DFT results

DFT (r2SCAN) predicts that CuGaC4N4 [No. 215] (+0.75% uniaxial strain along [111]) (remark: without LO-TO splitting) has a maximum zone-center phonon frequency (no LO-TO splitting) of 2284 1/cm.

DFT (r2SCAN) gives Cu2ZrTe3 [C2/m] (remark: without LO-TO splitting) a maximum zone-center phonon frequency (no LO-TO splitting) of 237 1/cm.

MACE-MPA-0 (machine-learned potential) gives CuMn2As2O8 [P-1] (on the lattice of CuZn2As2O8) (remark: without LO-TO splitting) a maximum zone-center phonon frequency (no LO-TO splitting) of 817 1/cm.

In the lab, unstrained SiSe2 (bulk chain structure of edge-sharing tetrahedra, Ibam) shows a highest zone-centre phonon of 515 cm⁻¹ (Raman). MACE-MPA-0 (machine-learned potential) gives silicon diselenide [No. 43] (on the lattice of GeSe2) (remark: without LO-TO splitting) a maximum zone-center phonon frequency (no LO-TO splitting) of 404 1/cm.